First-principles data

Calculations on Ag₈CuNi (Cmmm) (+1.5% biaxial strain in the (001) plane) with PET-OMAD-S (machine-learned potential) yield a cell volume per atom of 15.6 Å³ per atom. With SevenNet-l3i5 (machine-learned potential), we obtain for cadmium sulphide (P6₃mc) (at 3 GPa) a cell volume per atom of 24.9 Å³ per atom. When CdS (F-43m) at ambient pressure is measured, the volume is 24.81 Å³/atom (diffraction). Calculations on Ga₂PAs (P3m1) (-0.5% biaxial strain in the (0001) plane) with DFT-PBEsol yield a strain energy of 0.803 meV atom⁻¹ and an avg. in-plane stress (+ = tension) of -0.934 GPa. Calculations on Na₂Li₂SrP₂ (R3̄m) with r2SCAN+D3(BJ)-ATM (remark: doubtful) yield a harmonic mean of the directional hole effective masses of 0.489 m_e. Calculations on Zr₂WN₃ (P3̄m1) with DFT-PBEsol yield a wavenumber of the lowest-lying optical phonon at the Brillouin zone centre (negative if imaginary) of 115.2 cm⁻¹. Calculations on Ti₂ZrVGe₂ (P4̄m2) (-0.5% biaxial strain in the (001) plane) with DFT-HSE06 (remark: without LO-TO splitting) yield a highest-frequency Γ mode without LO–TO splitting of 349 cm⁻¹. Calculations on TaHfCN (R3m) with PBEsol+SOC yield a computed E_gap of 0.00 eV. Calculations on MgZn₃Se₂Te₂ (P3m1) with DFT-PBEsol (remark: without LO-TO splitting) yield a highest-frequency Γ mode without LO–TO splitting of 304 cm⁻¹. Calculations on FePd₂Al₃ (P3̄m1) with DFT-PBEsol (remark: not the ground state) yield a cell volume per atom of 13.3 Å³ per atom. Calculations on Zr₅VC₆ (P3̄m1) (on the lattice of Ta5VC6) with DFT-HSE06 yield a near-Fermi-level density of states (DOS, window half-width ≈ 0.4 eV) of 0.184 states/eV per atom. Calculations on Mo2Ru4AgAl (R-3m) (-1.2% uniaxial strain along [0001]) with PET-OMat-S (machine-learned potential) yield a strain energy of 1.829 meV atom⁻¹ and a σ_uniaxial (tensile > 0) of -3.380 GPa. Calculations on Mn₂AlSi (I4mm) with DFT-PBEsol yield a cell volume per atom of 12.6 Å³ per atom. With DFT (LDA), we obtain for PdRh₂Ga₃ (P4/mmm) a computed E_gap of 0.00 eV. With MEAM (force field), we obtain for Pd3Cu5 (Cmmm) (+1.6% uniaxial strain along [001]) a strain energy of 0.706 meV atom⁻¹ and a σ_uniaxial (tensile > 0) of 1.163 GPa. Calculations on In₂SbGaAlAs₅ (Cm) with DFT-r2SCAN yield a harmonic mean of the directional hole effective masses of 0.496 m_e and a highest Gamma-point phonon wavenumber of the calculated cell of 349.1 cm⁻¹. Calculations on ZnScS2 (R-3m) with DFT-HSE06 yield a bulk modulus of 68 GPa. With DFT-r2SCAN, we obtain for MgGeN2 (R3m) (+1% uniaxial strain along [0001]) an average lateral strain of -0.152 %. Calculations on EuCa₃Zn₂ (P4mm) with PET-OMat-S (machine-learned potential) yield an E_form of -0.18 eV atom⁻¹. Calculations on RbKLiBi (P2₁/m) with DFT-r2SCAN yield an effective mass of electrons of 0.14 m_e. With AM05, we obtain for V₄Fe₃Co₃Al₂ (I4/mmm) (remark: doubtful: it includes the strain energy of another functional's geometry) a mixing enthalpy with respect to P4/mmm V₂Fe₃Al and P4/mmm V₂Co₃Al of 2.582 meV atom⁻¹. Calculations on CdPb₄SSe₄ (I4̄m2) with DFT-HSE06 yield a cell volume per atom of 36.9 Å³ per atom. With DFT-r2SCAN, we obtain for La6N2Se3S (C2) a wavenumber of the lowest-lying optical phonon at the Brillouin zone centre (negative if imaginary) of 33.99 cm⁻¹. With DFT-r2SCAN, we obtain for η-manganese(II) nitride an a of 2.962 Å, a unit cell dimension c of 12.06 Å, a theoretical density of 6.055 g/cm³, a mean distance to the closest neighbouring atom of 1.996 Å, a min. Mn–1NN distance of 1.933 Å and a first-shell Mn bond distance (max.) of 2.095 Å. Experimentally, it has a = 2.974, c = 12.126 Å (tetragonal). Calculations on MgZn₂Se₃ (I4̄m2) (-3% biaxial strain in the (001) plane, other dimensions held) with WC yield a computed minimum direct band gap of 1.727 eV.